{"formula": "monoclinic ordered InSe0.75S0.25", "sg": "C2/m, #12", "case": "sheet, 2 layers", "xc": "revPBE+D3", "electron effective mass m* [m₀]": 0.19}
{"formula": "trigonal ScTl9Y2", "sg": "P-3m1, #164", "xc": "GGA-PBEsol", "density ρ [g/cm^3]": 11.37, "nearest-neighbor distance averaged over all atoms [angstrom]": 3.236, "unit cell dimension a [angstrom]": 6.612, "unit-cell parameter c [angstrom]": 7.959, "mean bond length at the Y site for 12-fold coordination [angstrom]": 3.299}
{"formula": "1T-Se2Ti", "case": "neutral Li at an interstitial site, 27-atom cell", "xc": "DFT-LDA", "average DOS within approximately ±0.4 eV of the Fermi level [states/eV per atom]": 0.368}
{"formula": "trigonal In3PSb2", "sg": "P3m1, #156", "case": "Pb at the In position (next to 4 Sb), 1 in 12", "xc": "r²SCAN", "unit cell dimension a [angstrom]": 4.503, "unit-cell parameter c [angstrom]": 11.10, "average of the 4 shortest interatomic distances from the doping site [angstrom]": 2.925, "relative variation of the volume per atom [%]": 1.684}
{"formula": "trigonal AsIn3NP", "sg": "P3m1, #156", "case": "neutral P monovacancy, 24-atom cell", "xc": "r²SCAN", "mean radial displacement of the defect's first coordination shell (positive outward) [angstrom]": -0.191, "maximum host-atom displacement Δr_max [angstrom]": 0.630}
{"formula": "trigonal C2GeSi2Sn2Ti", "sg": "P3m1, #156", "xc": "HSE", "net magnetic moment μ [μ_B/atom]": 0.30}
{"formula": "monoclinic ordered AlP0.75As0.25", "sg": "Cm, #8", "case": "neutral P monovacancy (site 3 of 3), 32-atom cell, from the pure elements", "xc": "DFT-LDA", "remark": "doubtful: it includes the strain energy of another functional's geometry", "E_form [eV]": 4.24}
{"formula": "InBi", "case": "(100) film, about 12 Å thick, with P for the outermost Bi", "xc": "GGA-PBEsol", "remark": "doubtful", "average DOS within approximately ±0.2 eV of the Fermi level [states/eV per atom]": 0.240}
{"formula": "hexagonal CuIr (11-20) surface", "sg": "P-6m2, #187", "case": "6.6 Å film", "xc": "GGA-PBEsol", "average DOS within approximately ±0.2 eV of the Fermi level [states/eV per atom]": 1.236}
{"formula": "tetragonal BiGa", "sg": "P4/nmm, #129", "xc": "GGA-PBEsol", "remark": "doubtful: it includes the strain energy of another functional's geometry", "formation energy from the elements [eV per atom]": 0.05}
{"formula": "monoclinic ordered Ge0.5Si0.5O2 (001) surface", "sg": "P21/c, #14", "case": "7.0 Å film", "xc": "HSE06@PBE", "conduction band minimum below the vacuum level [eV]": 3.69}
{"formula": "rhombohedral CNNbTa", "sg": "R3m, #160", "xc": "GGA-PBEsol", "cell volume per atom [Å3/atom]": 10.8}
{"formula": "tetragonal B2NP", "sg": "P-4m2, #115", "xc": "HSE", "theoretical bandgap energy [eV]": 1.42}
{"formula": "tetragonal MoSi2 (110) surface", "case": "9.1 Å film", "xc": "AM05", "remark": "doubtful: it includes the strain energy of another functional's geometry", "surface energy [J/m²]": 2.43}
{"formula": "monoclinic AsGaIn4P4 (010) surface", "sg": "Cm, #8", "case": "4.1 Å film", "xc": "PBE+D3(BJ)", "remark": "doubtful: it includes the strain energy of another functional's geometry", "surface energy [J/m²]": 0.70}
{"formula": "orthorhombic PdPtSn8", "sg": "C222, #21", "xc": "r²SCAN", "mean bond length at the Pd site for 8-fold coordination [angstrom]": 2.808}
{"formula": "SnSiTe", "sg": "P4/nmm", "xc": "rVV10", "average DOS within approximately ±0.4 eV of the Fermi level [states/eV per atom]": 0.475}
{"formula": "monoclinic Mo3S2Te6W", "sg": "Pm, #6", "xc": "PW91", "remark": "doubtful: it includes the strain energy of another functional's geometry", "formation energy referenced to the Pmm2 phases of WMo3Te8 and WMo3S8 [meV per atom]": 24.22}
{"formula": "rhombohedral Bi (10-11) surface", "sg": "R-3m, #166", "case": "11.3 Å film", "experiment": "Bi (phase not stated): mean surface energy 0.501 J/m² (509 to 518 K)", "xc": "GGA-PBE", "surface energy [J/m²]": 0.27}
{"formula": "cubic ordered Ba0.5Ca0.5 (110) surface", "sg": "Pm-3m, #221", "case": "13.1 Å film", "xc": "WC", "E_vac − E_F [eV]": 1.11}
{"formula": "rhombohedral CdF6Sn", "sg": "R-3, #148", "case": "Sb at the Sn position, 1 in 4", "xc": "PET-OMat-S (machine-learned potential)", "substitution energy [eV]": 1.31}
{"formula": "LaOSbZn", "case": "(100) film, about 8 Å thick (on the ordered crystal's own axes), with As for the outermost Sb", "xc": "GGA-PBEsol", "conduction band minimum below the vacuum level [eV]": 2.18}
{"formula": "rhombohedral CoO3Y (11-20) surface", "sg": "R-3c, #167", "case": "10.6 Å film", "xc": "DFT-LDA", "conduction band minimum below the vacuum level [eV]": 5.33}
{"formula": "C14 Mn2Zr", "sg": "P63/mmc, #194", "experiment": "formation enthalpy -74.1 kJ/mol (powder, high-temperature direct synthesis calorimetry)", "xc": "PET-OMat-S (machine-learned potential)", "formation energy from the elements [eV per atom]": -0.24}